Crystal & Space group & Case & Theory & Remark & Result & lab value \\
\hline
monoclinic Sr$_{2}$CrNbO$_{6}$ & C2/m, monoclinic & neutral O vacancy (VO) (5-fold site), supercell of 30 atoms & HSE06 hybrid DFT & not the ground state & calculated largest eigenvalue gap in the neighborhood of the Fermi level 0.626 eV; calculated highest occupied to lowest unoccupied eigenvalue gap 0.626 eV; total magnetic moment per cell 9 μB; largest on-site spin moment 2.954 μB & undoped Sr2CrNbO6 (Fm-3m): band gap 2.36 eV (diffuse reflectance) \\
orthorhombic BaAgCuS$_{2}$ & Cmme, orthorhombic & - & MACE-MPA-0 (machine-learned potential) & - & arithmetic mean of the Voigt and Reuss shear moduli 13.37 GPa; Hill-averaged Young's modulus 36.68 GPa; highest zone-center phonon frequency of the computed cell 358.4 cm-1; VRH Poisson's ratio 0.371; aggregate compressional wave velocity V$_{P}$ 3.482 km/s; v$_{t}$ (polycrystal) 1.575 km/s & - \\
orthorhombic ordered Mg$_{0.75}$Zn$_{0.25}$O & Imm2, orthorhombic & neutral interstitial Cu atom (Cu$_{i}$), supercell of 32 atoms & vdW-DF2 & - & calculated largest eigenvalue gap in the neighborhood of the Fermi level 1.449 eV; calculated highest occupied to lowest unoccupied eigenvalue gap 0.000 eV & - \\
tetragonal K$_{4}$Li$_{3}$AgSe$_{4}$ & I$\bar{4}$2m, tetragonal & - & DFT (PBEsol) & - & static dielectric constant 9.1 & - \\
monoclinic La$_{2}$CrO$_{6}$ & C2/c, monoclinic & Cl dopant on an O site (ClO) (site 3 of 3), on 1 of 24 sublattice sites & HSE06 hybrid DFT & - & a-axis length 14.39 Å; lattice parameter b 4.490 Å; length of lattice vector c 8.561 Å; average distance from the impurity site to the 5 nearest atoms 2.797 Å; volume change per atom 2.984 % & - \\
monoclinic ordered Sn$_{0.3125}$Ge$_{0.3125}$Si$_{0.375}$ & Cm, monoclinic & - & r2SCAN meta-GGA & - & a-axis length 28.05 Å; lattice parameter b 4.127 Å; length of lattice vector c 7.205 Å; lattice angle β of the conventional cell 104.6 ° & - \\
rhombohedral Cs$_{2}$K$_{2}$HgAs$_{2}$ & R$\bar{3}$m, rhombohedral & - & r2SCAN+rVV10 & - & calculated largest eigenvalue gap in the neighborhood of the Fermi level 0.918 eV; calculated highest occupied to lowest unoccupied eigenvalue gap 0.918 eV & - \\
hexagonal IrPd$_{5}$ & P$\bar{6}$m2, hexagonal & (11$\bar{2}$0) facet, film thickness 4.1 Å & vdW-DF3-opt2 & doubtful: it includes the strain energy of another functional's geometry & surface energy per unit area 2.14 J m-2 & - \\
tetragonal ordered Mg$_{1.5}$Zn$_{0.5}$In & P4/mmm, tetragonal & - & MACE-MPA-0 (machine-learned potential) & - & V/N 21.7 Å³/atom & - \\
cubic MoCoGa & F$\bar{4}$3m, cubic & Re dopant on a Mo site (ReMo), on 1 of 8 sublattice sites & HSE06 hybrid DFT & doubtful: it includes the strain energy of another functional's geometry & substitutional energy 1.03 eV & - \\
LuSi2NbO8 & I-4 & Sb substituting for Si (site 2 of 2), 1 in 8 & DFT (PBEsol) & - & calculated largest eigenvalue gap in the neighborhood of the Fermi level 2.164 eV; calculated highest occupied to lowest unoccupied eigenvalue gap 0.000 eV & - \\
LaNiSb & P63/mmc & (11-20) surface, 10.9 Å film & HSEsol & - & calculated band gap 0.00 eV & - \\
rhombohedral LiIrF$_{6}$ & R$\bar{3}$, rhombohedral & (10$\bar{1}$0) facet, film thickness 4.5 Å & r2SCAN meta-GGA & - & largest on-site spin moment 1.034 μB & - \\
Fe$_{4}$IrAl$_{5}$ & - & (110) film, roughly 8 Å in thickness, outermost Al sites occupied by In & HSE12 & - & net spin moment 1.12 μ_B/atom & - \\
Sc2Zn3Al & P63/mmc & (10-10) surface, 9.1 Å film & HSE06 hybrid DFT & - & calculated band gap 0.00 eV & - \\
Si3CSn2 & Cm & - & PET-OMAD-S (machine-learned potential) & - & wavenumber of the lowest-lying optical phonon at the Brillouin zone centre (negative if imaginary) 84.91 cm-1 & - \\